formula & symmetry & case & functional & result & experiment \\
\hline
FeAlGe & I4mm, No. 107 & - & SevenNet-0 (machine-learned potential) & Debye characteristic temperature from elastic data 377.6 K & - \\
ordered Mg$_{0.25}$Zn$_{0.75}$Se$_{0.75}$Te$_{0.25}$ & R3m, No. 160 & - & MACE-MPA-0 (machine-learned potential) & wavenumber of the lowest-lying optical phonon at the Brillouin zone centre (negative if imaginary) 34.49 1/cm & - \\
BaPbTa$_{2}$O$_{6}$ & P4/mmm, No. 123 & - & DFT (PBEsol) & near-Fermi-level density of states (DOS, window half-width ≈ 0.2 eV) 0.335 states/eV per atom & - \\
Mo$_{4}$Al & I4/m, No. 87 & - & EAM (force field) & average volume per atom 16.0 A^3/atom & - \\
Cu$_{2}$NiSnO$_{4}$ & P2/m, No. 10 & spins 90° spiral & AM05+U & magnetization M 0.00 μB/atom & - \\
BaAuZn$_{2}$Ga & I4mm, No. 107 & - & DFT (r2SCAN) & near-Fermi-level density of states (DOS, window half-width ≈ 0.2 eV) 0.490 states/eV per atom; G$_{H}$ 16.88 GPa; Young's modulus (Voigt–Reuss–Hill average) 46.30 GPa; elastic tensor component C$_{11}$ 107.7 GPa; elastic tensor component C$_{12}$ 21.57 GPa; elastic tensor component C$_{13}$ 50.26 GPa & - \\
Hg$_{4}$Zn$_{2}$S$_{3}$Te$_{3}$ & P3m1, No. 156 & - & SOGGA & E$_{f}$ -0.23 eV/atom & - \\
α′-Ga$_{2}$S$_{3}$ & Cc, No. 9 & +3.6% biaxial strain in the (001) plane & DFT (r2SCAN) & average volume per atom 23.2 A^3/atom & unstrained Ga2S3 (Cc): volume = 21.34 Å³/atom (294 K, diffraction) \\
Al$_{3}$NAs$_{2}$ & P3m1, No. 156 & - & hybrid DFT (HSE06) & calculated electronic band gap 0.00 eV & - \\
In$_{7}$P$_{6}$Sb & Cm, No. 8 & - & DFT (r2SCAN) & unit-cell edge length a 14.05 Å; unit-cell edge length b 4.241 Å; c-axis length 12.71 Å; mass density 4.897 g/cc; mean nearest-neighbor separation 2.573 Å; lattice parameter β (conventional cell) 95.68 ° & - \\
CdI2 & - & sheet & DFT (r2SCAN) & E$_{vac}$ − E$_{CBM}$ 3.77 eV & - \\
La$_{2}$Pt$_{5}$Si$_{2}$ & P4/mmm, No. 123 & - & DFT (r2SCAN) & E$_{f}$ -1.10 eV/atom & - \\
SrRuFeO$_{6}$ & P-31c, No. 163 & - & DFT (r2SCAN) & magnetization M 0.67 μB/atom & - \\
Mg$_{2}$HgSnSe$_{4}$ & Pmm2, No. 25 & - & DFT (LDA) & near-Fermi-level density of states (DOS, window half-width ≈ 0.2 eV) 0.186 states/eV per atom & - \\
Fe$_{7}$Mn & Pmmm, No. 47 & - & DFT (LDA) & near-Fermi-level density of states (DOS, window half-width ≈ 0.2 eV) 1.210 states/eV per atom; spin polarization around the Fermi energy 48.21 %; maximum spin magnetic moment on a single atom 2.197 μB & - \\
Hg$_{2}$ZnSTe$_{2}$ & I-4m2, No. 119 & - & DFT (r2SCAN) & elastic tensor component C$_{44}$ 22.79 GPa; Poisson's ratio ν$_{H}$ in the Hill approximation 0.342; polycrystalline longitudinal sound velocity 3.190 km s⁻¹; transverse sound velocity v$_{t}$ of the polycrystalline aggregate 1.562 km s⁻¹; Debye characteristic temperature from elastic data 168.3 K & - \\
Ru6Al5P & Immm & - & HSEsol & average volume per atom 12.6 A^3/atom & - \\
ordered GaTa$_{0.5}$Nb$_{0.5}$O$_{4}$ & Cmmm, No. 65 & at 6 GPa & DFT (PBEsol) & Debye characteristic temperature from elastic data 563.4 K & - \\
PtNi$_{3}$S$_{6}$ & R3, No. 146 & - & HSE03 & calculated electronic band gap 0.00 eV & - \\
Ta$_{4}$Ni$_{3}$ & P6/mmm, No. 191 & - & PBEsol+DMFT & largest local d moment surviving at long times in the paramagnet 0.081 μB; maximum instantaneous local moment of a d shell 1.074 μB; quasi-particle mass in units of the bare band mass 1.138 & - \\
IrCuMgGa & I-4m2, No. 119 & - & PET-MAD-S 1.6 (machine-learned potential) & G$_{H}$ 49.91 GPa; Young's modulus (Voigt–Reuss–Hill average) 134.0 GPa; elastic tensor component C$_{11}$ 190.9 GPa; elastic tensor component C$_{12}$ 100.7 GPa; elastic tensor component C$_{13}$ 132.4 GPa; elastic tensor component C$_{33}$ 163.0 GPa & - \\
Mg3S2Te & Immm & - & PET-OMAD-S (machine-learned potential) & wavenumber of the lowest-lying optical phonon at the Brillouin zone centre (negative if imaginary) 52.25 1/cm & - \\
YRu$_{3}$Ni$_{2}$ & P6/mmm, No. 191 & on the lattice of YFe3Ni2 & v2-sregTM & magnetization M 0.00 μB/atom & - \\
Hf$_{2}$ZrTaW$_{4}$Si$_{4}$ & Amm2, No. 38 & - & PET-MAD-S 1.6 (machine-learned potential) & G$_{H}$ 112.3 GPa; Young's modulus (Voigt–Reuss–Hill average) 282.8 GPa; Poisson's ratio ν$_{H}$ in the Hill approximation 0.259; polycrystalline longitudinal sound velocity 5.154 km s⁻¹; transverse sound velocity v$_{t}$ of the polycrystalline aggregate 2.939 km s⁻¹; Debye characteristic temperature from elastic data 388.2 K & - \\